Computed values

| Compound | Space group | Case | lab value | Theory | Remark | Result |
|---|---|---|---|---|---|---|
| AlGaN2 | P-3m1, No. 164 | - | - | HSE06 | - | theoretical minimum direct band gap 3.588 eV |
| VPbO2 | R-3m, No. 166 | - | - | PBEsol | - | lowest zone-center optical phonon frequency (negative if imaginary) 33.13 cm⁻¹ |
| Ba2SnPbO6 | P4/mmm, No. 123 | - | - | r²SCAN | - | unit-cell parameter a 4.210 Å; c 8.433 Å; density ρ 7.740 g cm⁻³; average nearest-neighbor distance ⟨d_NN⟩ 2.252 Å |
| Sc2NbSbO8 | Cmmm, No. 65 | lattice parameters set to Sc2BiSbO8 values | - | mTASK | - | harmonic mean of the directional hole effective masses 2.010 m₀ |
| Ni2Mo3O8 | P6_3mc, No. 186 | +2% biaxial strain in (0001), no Poisson relaxation | - | HSE06 | doubtful: a label or description may not fit the structure that was computed | net spin moment 0.31 μB per atom |
| Pb4HgSe5 | I4/mmm | - | - | PET-MAD-S 1.6 (machine-learned potential) | - | atomic volume 28.6 Å^3/atom |
| ZnSb2O6 | C2/m | - | ZnSb2O6 (P42/mnm): optical gap 3.38 eV (the weak onset of a forbidden direct transition, at an unstated temperature, from a Tauc plot, on a single crystal) | DSH | - | theoretical VBM–CBM gap 3.37 eV |
| Sr2IrPt3Tl4 | P-4m2, No. 115 | - | - | LDA | - | electronic DOS in a window of about ±0.2 eV centered on the Fermi energy 0.458 states/eV per atom |